| formula | space group | case | experiment | functional | remark | result |
|---|---|---|---|---|---|---|
| Lu2O3 | C2/m | - | Lu2O3 (Ia-3): electronic permittivity 4, refractive index 1.93 (ceramic, at 532 nm) | DFT (PBEsol) | - | lowest zone-centre optic mode frequency (negative when imaginary) 46.26 cm^-1; mean high-frequency relative permittivity 4.557; n∞ (orientational average) 2.135 |
| WMoO6 | R3m | +2% uniaxial strain along [0001] | - | HSE06 hybrid DFT | - | calculated minimum vertical band gap 3.552 eV; strain energy per atom 2.596 meV/atom; axial stress under uniaxial loading (tensile positive) 2.989 GPa |
| CaAlGaTe4 | Ama2 | - | - | r2SCAN meta-GGA | - | Ga–neighbour distance averaged over the 4 closest atoms 2.641 Å |
| HfMoN₂ | P6̄, hexagonal | - | - | DFT (PBEsol) | - | bulk modulus B 289 GPa |
| Cd3Zn3S2Se4 | P3m1 | +0.8% uniaxial strain along [1-100] | - | HSE06 hybrid DFT | - | calculated minimum vertical band gap 1.766 eV; strain energy per atom 0.291 meV/atom; axial stress under uniaxial loading (tensile positive) 0.468 GPa |
| NaLi3H4Se4 | C2 | - | - | DFT (PBEsol) | - | atomic volume 19 Å³ per atom |
| Cs₂K₂TiTe₄ | C222, orthorhombic | - | - | r2SCAN meta-GGA | - | crystal density 2.955 g/cm³; mean nearest-neighbor separation 3.077 Å; unit-cell edge length a 7.934 Å; cell parameter along the b axis 15.39 Å; c-axis length 8.302 Å; ⟨d⟩ from the K site to its 4 NNs 3.383 Å |
| Sc₃Zr | I4/mmm, tetragonal | - | - | r²SCAN+SOC | - | electronic density of states near the Fermi level (within about 0.4 eV) 1.481 states/eV per atom |
| Bi2Sb4As3Se3 | P-1 | - | - | HSE06 hybrid DFT | - | electronic density of states near the Fermi level (within about 0.4 eV) 0.378 states/eV per atom |
| Ir2RhAg | Pmm2 | - | - | PET-OMat-S (machine-learned potential) | - | bulk modulus B 211 GPa |
| wurtzite boron arsenide | P6₃mc, hexagonal | +1% biaxial strain in the (10-10) plane | unstrained BAs (F-43m): smallest direct gap 4.12 eV (298 K, ellipsometry) | BEEF-vdW | - | calculated minimum vertical band gap 2.002 eV |
| PtZnAg2 | P4mm | on the lattice of PtAuAg2 | - | r2SCAN meta-GGA | - | resistivity ρ at 300 K 5 micro-ohm cm |
| Na2YAgI6 | R3 | - | - | HSE06 hybrid DFT | - | calculated bandgap energy 4.1 eV |
| tungsten trioxide (WO₃) | Im3̄, cubic | - | WO3 (P21/c): volume 13.22 Å³/atom (diffraction) | HSE06 hybrid DFT | doubtful | atomic volume 14 Å³ per atom |
| BePbN2 | I-42d | on the lattice of BeGeN2 | - | DD-RSH-CAM+SOC | - | calculated minimum vertical band gap 1.752 eV |
| RbHgF | P4/nmm, tetragonal | - | - | r2SCAN meta-GGA | - | crystal density 6.350 g/cm³; mean nearest-neighbor separation 2.838 Å; unit-cell edge length a 3.922 Å; c-axis length 10.37 Å; ⟨d⟩ from the Rb site to its 5 NNs 2.774 Å |
| Hf₃PbO₈ | Immm, orthorhombic | - | - | r2SCAN meta-GGA | - | unit-cell edge length a 6.530 Å; cell parameter along the b axis 6.873 Å; c-axis length 6.914 Å; crystal density 9.318 g/cm³; mean nearest-neighbor separation 2.092 Å; distance from hafnium to the closest atom in its first coordination shell 2.083 Å |
| defect chalcopyrite cadmium indium telluride | - | - | - | DFT (PBEsol) | - | ΔHf -0.3 eV/atom |
| NaAlI4 | I-4 | - | - | r2SCAN meta-GGA | - | lowest zone-centre optic mode frequency (negative when imaginary) 19.45 cm^-1; mean high-frequency relative permittivity 2.873; n∞ (orientational average) 1.695; optical birefringence (extraordinary minus ordinary) 0.011 |
| SnPt₂S₂TeSe₃ | Cm, monoclinic | - | - | HSE06+D3(BJ) | - | atomic volume 21 Å³ per atom |
| aluminum nitride (AlN) | F4̄3m, cubic | +1.5% uniaxial strain along [111] | - | SOGGA | - | strain energy per atom 2.945 meV/atom; axial stress under uniaxial loading (tensile positive) 6.153 GPa |
| Ca2CuO3 | Immm | - | highest zone-centre phonon 670 cm⁻¹ (powder, FTIR transmission) | CHGNet 0.3.0 (machine-learned potential) | without LO-TO splitting | highest phonon wavenumber at q = 0 (without LO–TO splitting) 600 cm^-1 |
| B₂PSb | R3m, rhombohedral | at 12 GPa | - | DFT (PBEsol) | - | atomic volume 14 Å³ per atom |
| TaF₂Cl₂ | P2/c, monoclinic | at 4.5 GPa | - | DFT (PBEsol) | - | electronic density of states near the Fermi level (within about 0.2 eV) 0.412 states/eV per atom |